DFT results

yttrium monotelluride (YTe) (P-6m2, no. 187) was studied in DFT (PBE), where its density of states within about 0.2 eV of the Fermi level equals 1.356 states/eV per atom and its mean Fermi velocity equals 2.670 10⁵ m/s.
Within rSCAN, BAlAsSb (R3m, no. 160) is found to have a density of states within about 0.2 eV of the Fermi level of 0.140 states/eV per atom.
Ta2CrC3 (Immm, no. 71) (ε_biax = +2% in the (001) plane) was studied in revPBE, where its density of states within about 0.2 eV of the Fermi level equals 0.321 states/eV per atom, its spin polarisation near the Fermi level equals 8.14 % and its largest spin moment on one atom equals 2.074 μB.
Within DFT (LDA), In2NP (P3m1) is found to have a density of states within about 0.2 eV of the Fermi level of 0.128 states/eV per atom.
Within DFT (r2SCAN), Ti3Nb2Ru5 (P2/m, no. 10) (uniaxial [100] strain of +1.6%) is found to have a density of states within about 0.2 eV of the Fermi level of 0.651 states/eV per atom, an energy relative to the unstrained cell of 2.935 meV/atom and a uniaxial stress, positive in tension of 4.042 GPa.
Ni2NCl (P-4m2, no. 115) was studied in DFT (LDA), where its density of states within about 0.2 eV of the Fermi level equals 0.588 states/eV per atom and its mean Fermi velocity equals 1.458 10⁵ m/s.
Be2MnScSi2 (P-3m1, no. 164) (at p = 4 GPa) was studied in DFT (PBE), where its density of states within about 0.2 eV of the Fermi level equals 0.415 states/eV per atom.
Within DFT (PBE), hexagonal tantalum diboride is found to have a density of states within about 0.2 eV of the Fermi level of 0.344 states/eV per atom and a mean Fermi velocity of 8.546 10⁵ m/s.
Within DFT (PBE), V6GeSi (Pm-3, no. 200) (uniaxial [001] strain of -1.2%) is found to have a density of states within about 0.2 eV of the Fermi level of 1.413 states/eV per atom, an energy relative to the unstrained cell of 0.898 meV/atom and a uniaxial stress, positive in tension of -2.347 GPa.
Within DFT (LDA), ZrTiN2 (R-3m, no. 166) is found to have a density of states within about 0.2 eV of the Fermi level of 0.378 states/eV per atom.
Within DFT (r2SCAN), NbTiCSi (P4/mmm) (at 4.5 GPa) is found to have a density of states within about 0.2 eV of the Fermi level of 0.416 states/eV per atom and a mean Fermi velocity of 5.309 10⁵ m/s.
RhCo (R-3m, no. 166) was studied in DFT (PBE), where its density of states within about 0.2 eV of the Fermi level equals 1.208 states/eV per atom, its mean Fermi velocity equals 3.576 10⁵ m/s, its spin polarisation near the Fermi level equals -14.86 % and its largest spin moment on one atom equals 1.751 μB.
Within DFT (PBEsol), ZrMoN2 (P-6m2, no. 187) (ε_biax = -1% in the (10-10) plane) is found to have a density of states within about 0.2 eV of the Fermi level of 0.553 states/eV per atom, an energy relative to the unstrained cell of 3.580 meV/atom and a mean in-plane stress, positive in tension of -5.346 GPa.
Within optB86b-vdW, ZnSnS2 (P4mm, no. 99) (remark: doubtful) is found to have a density of states within about 0.2 eV of the Fermi level of 0.171 states/eV per atom.
Tl2Ga2SbBi3 (Pm) (-3.6% biaxial strain in the (001) plane) was studied in r²SCAN+rVV10, where its density of states within about 0.2 eV of the Fermi level equals 0.460 states/eV per atom.
Within revTPSS, Fe2IrNi5 (I4/mmm, no. 139) is found to have a density of states within about 0.2 eV of the Fermi level of 0.749 states/eV per atom, a spin polarisation near the Fermi level of -36.81 % and a largest spin moment on one atom of 2.967 μB.
HfSi2 (Fm-3m) was studied in AM05, where its density of states within about 0.2 eV of the Fermi level equals 0.739 states/eV per atom, its mean Fermi velocity equals 5.278 10⁵ m/s and its energy relative to the Fddd structure equals 861.2 meV/atom.
Hf3MoN4 (Imm2, no. 44) (same cell size and shape as Hf3ZrN4) was studied in DFT (LDA), where its density of states within about 0.2 eV of the Fermi level equals 0.427 states/eV per atom.
TaNbS2F4 (P4/mmm) (-3% uniaxial strain along [100]) was studied in DFT (PBEsol), where its density of states within about 0.2 eV of the Fermi level equals 0.409 states/eV per atom, its energy relative to the unstrained cell equals 16.68 meV/atom and its uniaxial stress, positive in tension equals -9.492 GPa.
In2BSb3 (P-3m1, no. 164) was studied in r²SCAN+SOC, where its density of states within about 0.2 eV of the Fermi level equals 0.426 states/eV per atom.
HfMoN2 (P-6m2, no. 187) (ε_biax = +1% in the (11-20) plane) was studied in optB88-vdW, where its density of states within about 0.2 eV of the Fermi level equals 0.650 states/eV per atom, its energy relative to the unstrained cell equals 3.552 meV/atom and its mean in-plane stress, positive in tension equals 5.046 GPa.
Within rev-vdW-DF2, TaNbAsP (Imm2, no. 44) (+2.25% [001]/[010] shear strain) (remark: doubtful) is found to have a density of states within about 0.2 eV of the Fermi level of 0.142 states/eV per atom.
Within DFT (PBE), CrB-type HfAl (Cmcm) (at 5 GPa) is found to have a density of states within about 0.2 eV of the Fermi level of 0.539 states/eV per atom and a mean Fermi velocity of 4.977 10⁵ m/s.
Ir2PdNiSi4 (Pm, no. 6) (+4.5% [100]/[010] shear strain) was studied in DFT (r2SCAN), where its density of states within about 0.2 eV of the Fermi level equals 0.238 states/eV per atom.
Within DFT (PBEsol), Hg4PbSiP4 (Amm2, no. 38) (at p = 3 GPa) (remark: doubtful) is found to have a density of states within about 0.2 eV of the Fermi level of 0.344 states/eV per atom.
Experiment gives Co (cubic close-packed (fcc), nanocrystalline, Fm-3m) an ordered moment of 1.8 μB (film, 21.6 nm, for Co, 300 K, SQUID magnetometry). cobalt (Co) (Fm-3m, no. 225) was studied in DFT (PBE), where its density of states within about 0.2 eV of the Fermi level equals 1.145 states/eV per atom, its mean Fermi velocity equals 3.829 10⁵ m/s, its spin polarisation near the Fermi level equals -73.84 % and its largest spin moment on one atom equals 1.701 μB.
Within DFT (r2SCAN), TiMoCo6 (P4/mmm, no. 123) is found to have a density of states within about 0.2 eV of the Fermi level of 0.692 states/eV per atom.
Within DFT (PBEsol), V2Co3Cu3 (C2/m, no. 12) is found to have a density of states within about 0.2 eV of the Fermi level of 0.640 states/eV per atom.
SnWS2Se2 (P2/m) (at 4 GPa) was studied in rev-vdW-DF2, where its density of states within about 0.2 eV of the Fermi level equals 0.419 states/eV per atom.
Within DFT (PBEsol), Be2Ir4GaAl (R-3m) is found to have a density of states within about 0.2 eV of the Fermi level of 0.270 states/eV per atom.
Within DFT (PBE), Pb2BiTaO6 (P4/mmm, no. 123) (at p = 3 GPa) is found to have a density of states within about 0.2 eV of the Fermi level of 0.189 states/eV per atom.
Within PBE+D3(BJ), MoNbS4 (P-6m2, no. 187) is found to have a density of states within about 0.2 eV of the Fermi level of 0.430 states/eV per atom.